Pb₅Ge₃O₁₁ in P3; PBEsol; cell volume per atom 17.1 Å³ per atom; vs lab value: volume 16.76 Å³/atom (diffraction)
scheelite CaWO₄; BLYP; highest Γ phonon frequency (with NAC) 875 1/cm
Rb₂In₂(Te₄O₁₀)(TeO₃)₂ in P-1; AM05; unit cell dimension a 5.808 angstrom; b-axis length 7.697 angstrom; lattice parameter c 11.159 angstrom; unit-cell parameter α 78.82 degrees; β angle 89.81 degrees; unit-cell parameter γ 72.58 degrees
Dy4GaSbS9 in Aea2; r2SCAN (remark: 4f levels left out); computed minimum vertical gap between the valence and conduction bands 2.68 eV; vs lab value: band gap 2.58 eV (orthorhombic)
tetragonal BaWO₄; MS2 (remark: without LO-TO splitting); highest-frequency Γ mode without LO–TO splitting 938 1/cm; vs lab value: highest zone-centre phonon 926 cm⁻¹ (scheelite, single crystal, 300 K, Raman scattering)
PdPb₂ in I4/mcm; HSE06; unit cell dimension a 6.861 angstrom; lattice parameter c 5.986 angstrom; vs lab value: a = 6.835, c = 5.821 Å (Fe2B type)
hexagonal Laves phase CaMg₂; vdW-DF-cx; cell volume per atom 28.0 Å³ per atom; vs lab value: volume 28.62 Å³/atom (diffraction)
BaV₆O₁₁ in P6₃/mmc; PBE+D3; cell volume per atom 10.4 Å³ per atom
rhombohedral LaAlO₃; LAK; isotropic shear modulus 123 GPa; Young's modulus (isotropic average) 306 GPa; Poisson's ratio (polycrystalline average) 0.240; elastic constant C11 373 GPa; elastic constant C12 124 GPa; elastic constant C13 86.3 GPa; vs lab value: C11 337 GPa (Brillouin scattering and ultrasound), C12 151 GPa (Brillouin scattering and ultrasound), C13 93 GPa (Brillouin scattering and ultrasound)
ceria (CeO₂); HSEsol; unit cell dimension a 5.357 angstrom; vs lab value: a = 5.411 Å (cerianite)
Bi₂Fe₄O₉ in Pbam; r2SCAN+U; computed bandgap energy 2.60 eV; vs lab value: band gap 2.1 eV (approximate value)
delafossite AgInO2 in R-3m; LDA; unit cell dimension a 3.243 angstrom; lattice parameter c 18.607 angstrom; vs lab value: a = 3.277, c = 18.878 Å (diffraction)